BaIn2O4 (P6322)
functional: MVS
calculated lowest direct band-gap energy E$_{dir}$: 2.212 eV
experiment: BaIn2O4 (monoclinic, P21/c): band gap 2.8 eV (powder, diffuse reflectance)